Crystal  Space group  Case  lab value  Method  Remark  Result
Ga1 La1 Pd2  R-3m  at the lattice parameters of LaPd2Sn  -  rSCAN  -  density of states within about 0.2 eV of the Fermi level 0.549 states/eV per atom; mean Fermi velocity 5.641 10⁵ m/s
Al2 Rh1 Ru2 Ti1  Cmmm  uniaxial [010] strain of +2.4%  -  r2SCAN  -  longest distance from Ru to its first shell of neighbours 2.624 Å; mean transverse strain -0.625 %
strontium hexafluorogermanate  Fm-3m  -  -  r2SCAN  doubtful  hole mass (harmonic mean over directions) 6.629 m_e
CdHgIn2F10  P-1  -  -  PBEsol  -  elastic Debye temperature 210.7 K
cobaltite (cobalt sulfarsenide)  -  -  a = 5.6 Å (cobaltite, on the paper's own axes), density = 6.1 g/cm³ (cobaltite, 298 K)  HSE06  -  lattice constant a 5.545 Å; lattice constant b 5.552 Å; lattice constant c 5.540 Å; density 6.462 g/cm³; mean distance to the nearest neighbour 2.271 Å; mean distance from As to its 4 nearest neighbours 2.328 Å
ordered Sr2.5Ca0.5GeO  I4/mmm  -  -  MACE-MPA-0 (machine-learned potential)  -  formation energy -1.48 eV per atom
Ag1 Cl5 F1 Sn1 Tl1  P1  -  -  r2SCAN+rVV10  -  calculated band gap 2.70 eV
Ni3 W1  Pm-3n  -  -  PBEsol  -  volume 11.7 Å³ per atom
ordered Mg0.75Cd0.25O  Pmmm  +1.5% [100] uniaxial strain, lateral dimensions fixed  -  r2SCAN  without LO-TO splitting  highest zone-center phonon frequency 577 cm⁻¹
Ba1 Co1 Ir1 O6  P312  -  -  PET-OMat-S (machine-learned potential)  -  volume 14.6 Å³ per atom
Cu3 Ni3 Sn2  Fmmm  -  -  vdW-DF2  -  calculated band gap 0.00 eV
full-Heusler MnCo2Si  -  under biaxial strain of +0.5% in the (001) plane  -  HSE06  without LO-TO splitting  highest zone-center phonon frequency 313 cm⁻¹
Bi1 Li2 Sb1 Se4  P2/m  -  -  HISS+SOC  -  calculated smallest direct gap 1.015 eV
CaHgO2  P63/mmc  -  -  MS0  -  calculated smallest direct gap 2.884 eV
Na1 P1 Se2  R3m  -  -  PBEsol  -  bulk modulus 49 GPa
Pb4SSe2Te  R3m  at 1.5 GPa  -  HSE06  -  volume 29.0 Å³ per atom
SrMg2Sn2  I4/mmm  -  -  PBEsol  -  formation energy -0.47 eV per atom
ordered HfCl2I0.5Br1.5  P1  -  -  PET-OMat-S+D3(BJ) (machine-learned potential)  -  highest zone-centre vibration of the computed cell 290.8 cm⁻¹; energy of mixing from HfCl2Br2 and HfCl2I2 in the P2/c structure 1.611 meV/atom
MgHg4SSe4  R3m  -  -  r2SCAN  -  lowest optical phonon at the zone centre (negative if imaginary) 16.33 cm⁻¹
Cs2TeCl4IBr  I4mm  -  -  r2SCAN+D3(BJ)-ATM  -  mean electron effective mass 0.49 electron masses
L1₁-ordered PtCu  -  under biaxial strain of +3% in the (11-20) plane  -  HSE03  -  calculated band gap 0.00 eV
Ag3 Bi4 Zn1 Zr4  I4mm  -  -  HSE06  -  density of states within about 0.4 eV of the Fermi level 0.558 states/eV per atom
indium oxide  Pnma  -  In2O3 (Ia-3): electronic permittivity = 3.95, refractive index = 2.043 (single crystal, at 800 nm)  r2SCAN  doubtful  mean electronic relative permittivity 5.473; long-wavelength refractive index (mean over directions) 2.340
ScSbNi2O6  R3  -1.5% biaxial strain in the (11-20) plane  -  r2SCANh  not the ground state  calculated band gap 3.90 eV
In1 Rh1 Zr4  P4/mmm  -  -  PBEsol  without LO-TO splitting  highest zone-center phonon frequency 215 cm⁻¹
C2 Ta1 V1  P4mm  -  -  PBEsol  -  density of states within about 0.4 eV of the Fermi level 0.468 states/eV per atom; shear modulus (Hill average) 215.8 GPa; Young's modulus (Hill average) 529.3 GPa; elastic constant C11 620.5 GPa; elastic constant C12 242.0 GPa; elastic constant C13 136.1 GPa
Ba2 Ga2 O5  Imma  -  -  TASK  -  calculated smallest direct gap 2.821 eV
ordered Mg0.5Hg0.5PbP2  I-4  -  -  HSE06  -  calculated smallest direct gap 0.252 eV
B1 hafnium nitride  -  uniaxial [111] strain of +0.8%  unstrained HfN (Fm-3m): volume = 11.53 Å³/atom (diffraction)  HSE06  -  volume 11.6 Å³ per atom
Ba1 Ca1 Ga1 Ir1  R3m  -  -  HSE06  -  density of states within about 0.2 eV of the Fermi level 0.586 states/eV per atom
Hf1 Pb1 Se3 Te1  P3m1  -  -  r2SCAN+D3(BJ)  -  formation energy -0.69 eV per atom
Sn3GeSe4  Pm  -1.5% uniaxial strain along [010]  -  rVV10  -  volume 27.8 Å³ per atom